DFT results

tetragonal Cu₂MgSiTe₄ [P4̄2m] by HSEsol => E<sub>f</sub> -0.36 eV atom⁻¹
Na2HfF6 [Fddd] by r²SCAN => E<sub>f</sub> -3.63 eV atom⁻¹
N<sub>4</sub>Se<sub>3</sub>Th<sub>4</sub> [Amm2, no. 38] by r²SCAN => E<sub>f</sub> -2.02 eV atom⁻¹
BeLu<sub>2</sub>Os<sub>3</sub> [P6<sub>3</sub>/mmc, no. 194] by r²SCAN => E<sub>f</sub> -0.34 eV atom⁻¹
FeIr<sub>3</sub>Mn<sub>5</sub>Os [I4<sub>1</sub>md, no. 109] by r²SCAN => E<sub>f</sub> -0.26 eV atom⁻¹
Cl<sub>6</sub>S [R3m, no. 160] by rev-vdW-DF2 => E<sub>f</sub> -0.24 eV atom⁻¹
Al<sub>2</sub>NiO<sub>4</sub> [Imma, no. 74] by GGA-PBE => E<sub>f</sub> -2.30 eV atom⁻¹ [measured: Al2NiO4 (Fd-3m): formation enthalpy -1921 kJ/mol, or -2.844 eV/atom (298 K, Kubaschewski's thermochemical tables)]
NiCoF6 [P21/c] by r2SCAN+U => E<sub>f</sub> -1.97 eV atom⁻¹
BaCs<sub>2</sub>O<sub>4</sub> [I-42d, no. 122] by r²SCAN => E<sub>f</sub> -1.55 eV atom⁻¹
C<sub>2</sub>Lu<sub>5</sub>NaO<sub>4</sub> [C2/m, no. 12] by r²SCAN => E<sub>f</sub> -2.36 eV atom⁻¹
Ag<sub>2</sub>FeIO<sub>6</sub> [P2<sub>1</sub>/c, no. 14] by r²SCAN => E<sub>f</sub> -0.53 eV atom⁻¹
GaTeTi [I4/mmm, no. 139] by r²SCAN => E<sub>f</sub> -0.53 eV atom⁻¹
Ga<sub>2</sub>Sc [P6/mmm, no. 191] by r²SCAN => E<sub>f</sub> -0.61 eV atom⁻¹
post-perovskite Mn<sub>2</sub>O<sub>3</sub> [Cmcm, no. 63] by r²SCAN => E<sub>f</sub> -1.98 eV atom⁻¹ [measured: Mn2O3 (phase not stated): formation enthalpy -959.7 kJ/mol (298 K)]
BeO<sub>8</sub>P<sub>2</sub>Ti [C2, no. 5] by r²SCAN => E<sub>f</sub> -2.69 eV atom⁻¹
Al<sub>2</sub>Re<sub>3</sub> [I4/mmm, no. 139] by r²SCAN => E<sub>f</sub> -0.15 eV atom⁻¹
RbMnCl4 [R-3] by r²SCAN => E<sub>f</sub> -1.69 eV atom⁻¹
AlPtSb [F-43m, no. 216] by r²SCAN => E<sub>f</sub> -0.60 eV atom⁻¹
ZnFeI2F2 [I4122] by r2SCAN+U => E<sub>f</sub> -1.46 eV atom⁻¹
K2WBr6 [Fm-3m] by GGA-PBE => E<sub>f</sub> -1.04 eV atom⁻¹ [measured: K2WBr6 (phase not stated): formation enthalpy -1085 kJ/mol (single crystal, 298 K)]
NaAgHfF6 [P-6] by r²SCAN => E<sub>f</sub> -3.20 eV atom⁻¹
PbBrF [Pnma] by r²SCAN => E<sub>f</sub> -1.85 eV atom⁻¹
BiCuFe<sub>2</sub>PbSe<sub>6</sub> [Cm, no. 8] by r²SCAN => E<sub>f</sub> -0.40 eV atom⁻¹
La3V2N7 [I4/mmm] by GGA-PBE => E<sub>f</sub> -0.96 eV atom⁻¹
Br<sub>4</sub>I<sub>2</sub>Na<sub>3</sub>Sc [P2<sub>1</sub>/c, no. 14] by r2SCAN+rVV10 => E<sub>f</sub> -1.70 eV atom⁻¹
GaNbO<sub>4</sub> [P2/c, no. 13] by r²SCAN => E<sub>f</sub> -2.57 eV atom⁻¹
Ti2CuC [P63/mmc] by r²SCAN => E<sub>f</sub> -0.46 eV atom⁻¹
BeH<sub>3</sub>Li [R-3, no. 148] by r²SCAN => E<sub>f</sub> -0.25 eV atom⁻¹
Ni<sub>3</sub>O<sub>8</sub>V<sub>2</sub> [R-3m, no. 166] by r2SCAN+rVV10 => E<sub>f</sub> -1.99 eV atom⁻¹
Cs<sub>4</sub>Pd<sub>2</sub>Sn<sub>9</sub> [I4, no. 79] by GGA-PBE => E<sub>f</sub> -0.31 eV atom⁻¹
orthorhombic B<sub>2</sub>Ru by r²SCAN => E<sub>f</sub> -0.31 eV atom⁻¹
Ge<sub>2</sub>Na<sub>2</sub>O<sub>7</sub>Zr [P-1, no. 2] by HSE => E<sub>f</sub> -2.23 eV atom⁻¹